Simulation summary

compound	space group	system	method	remark	result	lab value
Sc4COCl4	-	neutral carbon antisite on the chlorine site (CCl) (site 1 of 2) in a sheet, 20-atom cell	r2SCAN	doubtful	density of states N(E) averaged over approximately EF ± 0.4 eV 0.175 states/eV per atom	-
Y2Sc2AlN5	Cm	neutral N vacancy (next to 1 Al), 30-atom cell	r2SCAN	-	maximum displacement of a host atom from its unrelaxed position 0.108 angstrom	-
KCdSb	P4/nmm, no. 129	neutral cadmium vacancy defect (VCd), 24-atom cell, from the pure elements	SevenNet-0+D3(BJ) (machine-learned potential)	-	formation energy 0.79 eV	-
CsICl2	R-3m, no. 166	(11-20) slab, 12.0 Å film	PBEsol	-	ionization potential (IP) 5.72 eV	-
InAlSb2	P3m1	(11-20) surface, 4.5 Å film	PBEsol	-	surface formation energy 0.43 J m⁻²	-
NbSSe	-	atomically thin sheet	WC	-	density of states N(E) averaged over approximately EF ± 0.4 eV 0.698 states/eV per atom	-
ordered BaSnHf0.5Zr1.5O6	Cm, no. 8	-	PBEsol	-	me* 0.78 m0	-
ordered In0.5Ga0.5N	R-3m, no. 166	-	HSE06+D3(BJ)-ATM	-	calculated maximum gap around the Fermi energy 1.567 eV; calculated energy gap between occupied and unoccupied states 1.567 eV	In0.5Ga0.5N (alloy, wurtzite, P63mc): band gap = 1.75 eV (film, 295 K, optical absorption)
ordered Ga0.5Al0.5P0.5Sb0.5	R3m, no. 160	(11-20) slab, 8.2 Å film	PBE0@PBE	-	ionization potential (IP) 5.65 eV	-
CuCrS2	R3m, no. 160	-	r2SCAN	-	a 3.512 angstrom; cell parameter along the c axis 18.34 angstrom	a = 3.483, c = 18.72 Å (rhombohedral)
ordered ZrGe0.5Si0.5O4	P-4m2, no. 115	neutral zirconium vacancy defect (VZr), 24-atom cell	PBEsol	doubtful	maximum atom-resolved spin moment 0.522 μB	-
hexagonal close-packed Ag	-	(0001) slab, 11.7 Å film	SCC-DFTB (tight binding)	-	surface formation energy 1.09 J m⁻²	Ag (Fm-3m): mean surface energy = 1.14 J/m² (crystal-vapour)
SnGe2N4	Pm, no. 6	neutral germanium vacancy defect (VGe) (site 4 of 4), 28-atom cell	PBE	-	total spin magnetic moment of the cell 4.001 μB; maximum atom-resolved spin moment 0.580 μB	-
K2MgZnF6	Fm-3m	neutral K vacancy, 30-atom cell	PBE	-	average nearest-neighbor outward relaxation at the defect site 0.062 angstrom; maximum displacement of a host atom from its unrelaxed position 0.097 angstrom	-
FeCo	Cmmm, no. 65	(010) slab, 4.0 Å film	EAM (force field)	-	surface formation energy 1.80 J m⁻²	-
SnGeSiN4	P21/m, no. 11	gallium replacing tin (GaSn), 1 in 4	r2SCAN	-	substitutional energy -0.28 eV	-
wurtzite SiC	-	neutral silicon vacancy defect (VSi), under +1.5% of biaxial strain in the (0001) plane, 36-atom cell	PBE+D4	-	calculated maximum gap around the Fermi energy 1.947 eV; calculated energy gap between occupied and unoccupied states 0.000 eV	undoped SiC (2H, P63mc): band gap = 3.2 eV
hcp Zn	-	(0001) slab, 7.2 Å film	PBEsol	-	surface formation energy 0.51 J m⁻²	surface energy = 0.575 J/m² (hcp, single crystal, (0001) face, cleavage)
3R-CuInO2	-	neutral oxygen self-interstitial (O_i), 28-atom cell, from the pure elements	MACE-MPA-0 (machine-learned potential)	-	formation energy -0.42 eV	-
ordered Hf0.5Ti0.5WO4	Cmmm, no. 65	-	r2SCAN	-	density of states N(E) averaged over approximately EF ± 0.4 eV 0.377 states/eV per atom	-
ordered Ga0.875Al0.125Sb0.125P0.25As0.625	Pm, no. 6	-	PBEsol	-	ΔH_mix relative to Ga7AlP3As5 (Pm) and Ga7AlSb3As5 (Pm) 12.14 meV per atom	-
ordered InP0.8As0.2	Cm, no. 8	sulfur replacing phosphorus (SP) (site 3 of 4), 1 in 12	r2SCAN	doubtful	substitutional energy 0.14 eV	-
ordered GaP0.2As0.8	I-4, no. 82	silicon replacing gallium (SiGa) (next to 4 As), 1 in 15	LDA	-	a 8.831 angstrom; cell parameter along the c axis 5.564 angstrom; mean distance between the dopant and its 4 nearest neighbours 2.383 angstrom; relative change in volume per atom 0.590 %	-
NdLaTe6	-	neutral tellurium vacancy defect (VTe) (next to 2 Nd and 4 Te) in a sheet, 32-atom cell	PBEsol	-	density of states N(E) averaged over approximately EF ± 0.4 eV 0.925 states/eV per atom; DOS spin polarization near EF 65.09 %; maximum atom-resolved spin moment 3.186 μB	-
NaLuO2	I41/amd, no. 141	(001) slab, 5.0 Å film	PBE	-	calculated min. direct gap 2.798 eV	-
Zn4SeS3	P-43m	-	LDA	-	ΔH_mix relative to ZnS (F-43m) and ZnSe (F-43m) 8.163 meV per atom	-
AlCu	R-3m, no. 166	-	r2SCAN+D3(BJ)	doubtful: it includes the strain energy of another functional's geometry	heat of formation -0.12 eV/atom	AlCu (C2/m): formation enthalpy = -9.8 kcal/mol (298 K)
Cd3SSe2	Cm, no. 8	neutral cadmium vacancy defect (VCd) (site 5 of 6), 24-atom cell	LDA	doubtful: the moment doesn't fit the electron count, so bands are partly filled on this k-mesh	total spin magnetic moment of the cell 0.555 μB; maximum atom-resolved spin moment 0.190 μB	-
Cs2PbCdCl6	P4/mmm, no. 123	-	PBEsol	-	average volume per atom 32.0 Å^3/atom	-
corundum-type In2S3	-	(10-11) slab, 11.0 Å film	WC	-	ionization potential (IP) 6.25 eV	-
ordered Sn0.5Si0.5O2	C2, no. 5	-	PBE	without LO-TO splitting	highest optical phonon frequency at Γ 1088 cm^-1	-
Ge2Si5	Cm, no. 8	neutral germanium vacancy defect (VGe) (site 3 of 4), 42-atom cell	PBE	doubtful	total spin magnetic moment of the cell 0.248 μB; maximum atom-resolved spin moment 0.028 μB	-